Simulation summary

Compound, Symmetry, Case, observed, Method, Remark, Result
tetragonal Cu8Co, I4/mmm, -, -, EAM (force field), -, elastic constant C44 79.63 GPa; Poisson's ratio (Hill average) 0.332; longitudinal speed of sound in a polycrystal 4.761 km/s; transverse speed of sound in a polycrystal 2.389 km/s; elastic Debye temperature 350.9 K
AlSiO3, P-31m, +0.5% biaxial strain in the (0001) plane, -, HSE06 hybrid DFT, -, theoretical band gap 6.80 eV
Sc2AlNbO7, C2/m, C2/m order with 100% unlike pairs, -, HSE12, doubtful: it includes the strain energy of another functional's geometry, energy relative to the Cm order 8.524 meV/atom
Mg2NiO3, P-3m1, -, -, PBEsol+SOC, -, "largest spin moment on one atom 1.523 μB; largest orbital moment on one atom, in size 0.134 μB"
tetragonal AlAgMg2Se4, I-42m, -, -, PBE0, -, theoretical band gap 3.52 eV
triclinic C5H10N2NiO8, P-1, P = 4 GPa, "C5H10N2NiO8 (P-1): a = 6.109, b = 7.691, c = 10.741 Å (single crystal, 200 K, single-crystal X-ray diffraction, on the paper's own axes)", r²SCAN+rVV10, -, lattice constant a 5.801 Å; lattice constant b 7.088 Å; lattice constant c 10.66 Å; density 2.272 g/cm³; mean distance to the nearest neighbour 1.135 Å; shortest distance from Ni to its first shell of neighbours 1.974 Å
HfTi3MoC5, R3m, -, -, GGA-PBEsol, -, energy of formation -0.76 eV per atom
monoclinic Ag2GeS3, Cc, under biaxial strain of -3% in the (001) plane, unstrained Ag2GeS3 (Cmc21): band gap 1.98 eV (optical absorption edge), HSE06 hybrid DFT, -, theoretical band gap 1.29 eV